Formula & Symmetry & Case & lab value & Theory & Remark & Result \\
\hline
TiGeSi & C2/c, no. 15 & (001) surface plane, thickness t = 10.8 Å & - & DFT-PBEsol & - & work function φ 3.99 eV \\
TaSiC2 & P3m1 & neutral C vacancy (next to 3 Si and 1 Ta), 36-atom cell, from the pure elements & - & PET-MAD-S 1.6 (machine-learned potential) & - & E$_f$ 1.87 eV \\
hcp Sc & P63/mmc & (10-10) surface, 11.4 Å film & Sc (hcp, P63/mmc): work function = 3.5 eV & DFT-PBE & - & work function φ 3.56 eV \\
trirutile-type Li$_2$TiF$_6$ & - & (001) surface plane, thickness t = 4.5 Å & - & PET-MAD-S 1.6+D3(BJ) (machine-learned potential) & - & surface formation energy 0.50 J/m² \\
CrB-type TaB & - & (001) surface plane, thickness t = 6.3 Å & - & WC & - & electronic density of states near the Fermi level (within about 0.2 eV) 0.364 states/eV per atom \\
Ta$_2$O$_5$ & Cmmm, no. 65 & - & Ta2O5 (Pmmm): volume = 12.73 Å³/atom (diffraction) & DFT-r2SCAN & - & atomic volume 13.9 Å3/atom \\
zinc-blende GaP & F$\bar{4}$3m, no. 216 & (110) surface plane, thickness t = 5.8 Å & bulk GaP (F-43m): band gap = 2.24 eV (300 K) & PBE0@PBE & - & theoretical E$_g$ 1.65 eV \\
GaAl$_4$As$_4$Sb & R3m, no. 160 & - & - & DFT-PBEsol & - & formation enthalpy -0.35 eV per atom \\
KNi$_2$S$_2$ & I4/mmm, no. 139 & (101) surface plane, thickness t = 3.7 Å & - & DFT-r2SCAN & doubtful & net magnetization 0.19 μ_B/atom \\
monoclinic ZrO2 & P21/c & (010) surface, 10.4 Å film & bulk ZrO2 (monoclinic, P21/c): smallest direct gap = 5.3 eV (electron energy loss spectroscopy) & HSE06@PBE & - & theoretical min. direct gap 3.412 eV \\
RuCoSi$_2$ & P4/mmm, no. 123 & point defect As$_{Si}$, 1/16 substitution & - & DFT-PBEsol & - & electronic density of states near the Fermi level (within about 0.4 eV) 0.465 states/eV per atom \\
zinc-blende CdTe & F-43m & - & band gap = 1.5 eV (zinc blende) & HSE06@PBE & - & theoretical min. direct gap 1.258 eV \\